Formula	Space group	Theory	Cell volume per atom [Å3/atom]	observed
MgZnPbSnTe4	P2/m, no. 10	BEEF-vdW	30.6	-
lanthanum chromium nitride La3Cr2N6	I4/mmm, no. 139	DFT-PBEsol	13.0	-
Cu4P4As3N5	P1	DFT-r2SCAN	13.7	-
Na3AgAu2C6	C2/m	DFT-HSE06	18.8	-
CdSnSb2	I-42d	sX-LDA	33.4	-
V9Ir intermetallic	C2/m, no. 12	SevenNet-0 (machine-learned potential)	13.4	-
NiAgAl2 intermetallic	P4/mmm, no. 123	DFT-r2SCAN	13.9	-
CsAsF4	C2, no. 5	DFT-r2SCAN	21.0	CsAsF4 (P21): volume 21.10 Å³/atom (diffraction)
In2Ga6Se7S	Cm, no. 8	HSE06+D3	26.0	-
MgGa2GeN4	Pmm2, no. 25	DFT-HSE06	11.6	-
BaTiV2O8	P-3m1	SevenNet-0 (machine-learned potential)	16.4	-
potassium uranium oxide K2UO4	I4/mmm, no. 139	SevenNet-0 (machine-learned potential)	18.2	volume 17.62 Å³/atom (diffraction)